Calculated properties

Compound & Symmetry & Case & Theory & Remark & Result & observed \\
\hline
LaCuAuSn2 & I-4m2 & - & vdW-DF3-opt1 & - & formation energy -0.51 eV/atom & - \\
Pb3CdSe4 & I4/mmm & - & MACE-MPA-0 (machine-learned potential) & - & lowest optical phonon at the zone centre (negative if imaginary) -33.84 cm⁻¹ & - \\
Sc5PSe4 & I4/m & - & DFT (PBEsol) & - & formation energy -1.69 eV/atom & - \\
Ba2IrPdO6 & Fm-3m & - & DFT (LDA) & - & density of states within about 0.2 eV of the Fermi level 1.259 states/eV per atom & - \\
MgZrPt & P-62m & - & DFT (PBEsol) & - & density 9.301 g/cm³; mean distance to the nearest neighbour 2.719 Å; lattice constant a 7.232 Å; lattice constant c 3.673 Å; mean distance from the Pt site to its first shell of neighbours 2.765 Å & - \\
Zr6O3N & R-3 & - & SevenNet-l3i5 (machine-learned potential) & - & bulk modulus 208 GPa & - \\
MnPd5As & P4/mmm & parallel (FM) spin order & WC & - & density of states within about 0.4 eV of the Fermi level 0.338 states/eV per atom; spin polarisation near the Fermi level 37.64 %; largest spin moment on one atom 4.025 μB & - \\
B2O3-I & - & - & DFT (r2SCAN) & - & lattice constant a 4.347 Å; lattice constant c 8.355 Å; density 2.537 g/cm³; mean distance to the nearest neighbour 1.368 Å; shortest distance from B to its first shell of neighbours 1.366 Å; longest distance from B to its first shell of neighbours 1.374 Å & a = 4.336, c = 8.34 Å (diffraction), density = 2.56 g/cm³ (B2O3-I (hexagonal)) \\
SrAg3 & P6_3/mmc & - & r²SCAN+SOC & - & formation energy -0.20 eV/atom & - \\
Cd8SeS3Te4 & Pm & - & DFT (PBEsol) & - & volume 29.7 Å³/atom & - \\
TaPt3S3Se5 & P3m1 & - & rVV10 & - & bulk modulus 47 GPa & - \\
Zr3Ti3Sn2Pb & P-62m & - & DFT (PBEsol) & - & elastic constant C33 147.1 GPa; elastic constant C44 76.04 GPa; Poisson's ratio (Hill average) 0.299; longitudinal speed of sound in a polycrystal 4.990 km/s; transverse speed of sound in a polycrystal 2.671 km/s; elastic Debye temperature 324.4 K & - \\
CH4 & I-43m & under 1 GPa pressure & DFT (r2SCAN) & doubtful & hole mass (harmonic mean over directions) 1.633 m_e & - \\
Sr3TiAl2O9 & P-3m1 & - & DFT (PBEsol) & - & formation energy -2.94 eV/atom & - \\
ZrNi8 & I4/mmm & spins ferromagnetic & DFT (LDA) & - & theoretical band gap 0.00 eV & - \\
thortveitite-type Mn2As2O7 & - & spins antiparallel between neighbouring (100) planes & DFT (PBEsol) & - & magnetic moment 0.00 μB/atom & - \\